Formula	Symmetry	System	Functional	Remark	Result	observed
barium silver gold sulfide (BaAgAuS2)	C2/m, monoclinic	Cd replacing Au (Cd_{Au}), 1 of 6 replaced	GGA-PBEsol	-	theoretical widest DOS gap near the Fermi level E_F 0.780 eV; theoretical E_LUMO − E_HOMO 0.000 eV	-
barium calcium tungsten oxide (Ba2CaWO6)	C2/m, monoclinic	(010) facet, 5.9 Å thick layer	r²SCAN	-	avg. NN distance r_NN 2.105 Å; separation of the film's two opposite outermost atomic planes 5.083 Å; shortest interatomic distance 1.812 Å	-
tin selenide (SnSe5)	C2/m, monoclinic	2D form, 1L	HSE12s	-	theoretical minimum direct band gap 1.610 eV	-
AgTaS3	Cmcm	-	r²SCAN	-	average DOS within approximately ±0.4 eV of the Fermi level 0.041 states/eV per atom	-
AgInZrTe3	P-1	S substituting for Te (3-fold site), 1 in 18	LDA	doubtful: it includes the strain energy of another functional's geometry	energy of substitution -0.81 eV	-
La2PTe	R3m	(11-20) surface, 17.0 Å film	BEEF-vdW	-	work function 3.21 eV	-
intermetallic Ag5Cu4	P31m, trigonal	Cd replacing Ag (Cd_{Ag}) (next to 8 Ag and 4 Cu), x_Cd = 6.67%	GGA-PBEsol	doubtful	average DOS within approximately ±0.4 eV of the Fermi level 0.317 states/eV per atom	-
LiSrHTa2O7	Ama2, orthorhombic	Ru replacing Ta (Ru_{Ta}) (6-fold site), x_Ru = 25%	r²SCAN	-	a-axis length 5.512 Å; lattice parameter b 5.478 Å; unit-cell parameter c 18.78 Å; ⟨d_NN⟩ (dopant site, 6-fold coordination) 1.936 Å; volume change per atom -1.647 %	-
LaPdGe2	Cmcm	(001) surface, 4.4 Å film	r²SCAN	-	avg. NN distance r_NN 2.664 Å; separation of the film's two opposite outermost atomic planes 2.295 Å; shortest interatomic distance 2.442 Å	-
intermetallic Mg6InGa5	C2/m, monoclinic	(010) facet, 6.4 Å thick layer	r²SCAN	-	avg. NN distance r_NN 2.896 Å; separation of the film's two opposite outermost atomic planes 4.528 Å; shortest interatomic distance 2.867 Å	-
FePdNi4	C2/m	-	PBEsol+DMFT	-	largest long-lived d-shell local moment in the paramagnetic state 2.612 μB; largest instantaneous d-shell magnetic moment 2.813 μB	-
Pb5CdSe3Te3	Pmm2	neutral Pb vacancy (site 5 of 5), 24-atom cell, from the pure elements	SevenNet-0 (machine-learned potential)	-	defect formation energy 0.96 eV	-
Pb2SeTe	P2/m, monoclinic	(110) facet, 11.5 Å thick layer	r²SCAN	-	E_surf 0.37 J m-2	-
K2CsI2Br	Cmmm, orthorhombic	-	GGA-PBEsol	-	highest zone-center phonon frequency of the computed cell 121.4 cm⁻¹; enthalpy of mixing ΔH_mix from the I4/mmm end members CsK2Br3 and CsK2I3 18.35 meV/atom	-
rutile magnesium difluoride	-	(110) facet, 16.4 Å thick layer	HISS	-	theoretical minimum direct band gap 9.453 eV	bulk MgF2 (P42/mnm): band gap = 12.4 eV (reflectance)
Ti5C4O	Immm, orthorhombic	(001) facet, 22.8 Å thick layer	MS-PBEl	-	average DOS within approximately ±0.2 eV of the Fermi level 0.254 states/eV per atom	-